First-principles data

[PET-OMAD-S (machine-learned potential)] cubic Hf4C3N (Pm-3m, #221): shear modulus (Hill average) = 172.1 GPa, Young's modulus (Hill average) = 416.8 GPa, highest zone-centre vibration of the computed cell = 577.5 cm⁻¹, energy of mixing from HfC and HfN in the Fm-3m structure = -65.21 meV/atom, Poisson's ratio (Hill average) = 0.211, longitudinal speed of sound in a polycrystal = 5.966 km/s
[DFT-PBEsol] BeSO4 (I-4): shear modulus (Hill average) = 33.25 GPa, Young's modulus (Hill average) = 74.36 GPa, elastic constant C11 = 81.21 GPa, elastic constant C12 = -21.40 GPa, elastic constant C13 = 25.94 GPa
[PET-OMAD-S (machine-learned potential)] AlB2-type VB2 (P6/mmm), at 15 GPa: shear modulus (Hill average) = 257.9 GPa, Young's modulus (Hill average) = 608.0 GPa, elastic constant C11 = 706.0 GPa, elastic constant C12 = 149.3 GPa, elastic constant C13 = 161.4 GPa, elastic constant C33 = 510.0 GPa; vs measured: VB2 (P6/mmm) at ambient pressure: Young's modulus = 510 GPa
[DFT-PBEsol] tetragonal CdZnSe2 (P-4m2, #115), uniaxial strain ε = -3% along [001]: shear modulus (Hill average) = 20.20 GPa, Young's modulus (Hill average) = 54.52 GPa, elastic constant C11 = 92.96 GPa, elastic constant C12 = 36.21 GPa, elastic constant C13 = 52.97 GPa
[MACE-MPA-0 (machine-learned potential)] γ-titanium aluminide (P4/mmm, #123): shear modulus (Hill average) = 71.00 GPa, Young's modulus (Hill average) = 179.1 GPa, elastic constant C11 = 227.0 GPa, elastic constant C12 = 46.48 GPa, elastic constant C13 = 101.7 GPa, elastic constant C33 = 172.1 GPa; vs measured: TiAl (L1_0, P4/mmm): Young's modulus = 173 GPa (298 K); TiAl (γ, P4/mmm): shear modulus = 70.1 GPa
[PET-OMAD-S (machine-learned potential)] wurtzite cadmium telluride: shear modulus (Hill average) = 13.04 GPa, Young's modulus (Hill average) = 35.33 GPa, elastic constant C11 = 57.93 GPa, elastic constant C12 = 33.95 GPa, elastic constant C13 = 27.89 GPa, elastic constant C33 = 68.59 GPa; vs measured: CdTe (F-43m): shear modulus = 14.2 GPa; CdTe (cubic, F-43m): Young's modulus = 36.52 GPa
[PET-OMAD-S (machine-learned potential)] tetragonal TiTaZrAl5 (P4/mmm, #123): shear modulus (Hill average) = 66.09 GPa, Young's modulus (Hill average) = 165.1 GPa, elastic constant C11 = 168.7 GPa, elastic constant C12 = 96.86 GPa, elastic constant C13 = 67.27 GPa, elastic constant C33 = 185.7 GPa
[PET-OMAD-S (machine-learned potential)] hexagonal close-packed zirconium, 3 GPa: shear modulus (Hill average) = 27.90 GPa, Young's modulus (Hill average) = 76.41 GPa, elastic constant C11 = 128.7 GPa, elastic constant C12 = 77.37 GPa, elastic constant C13 = 74.95 GPa, elastic constant C33 = 169.2 GPa; vs measured: Zr (P63/mmc) at ambient pressure: C12 = 72.8 GPa (single crystal, ultrasonic), C13 = 65.3 GPa (single crystal, 298 K), C33 = 164.8 GPa (single crystal, ultrasonic); Zr (hcp, P63/mmc) at ambient pressure: shear modulus = 35 GPa, Young's modulus = 98 GPa, C11 = 143.4 GPa (single crystal, 298 K)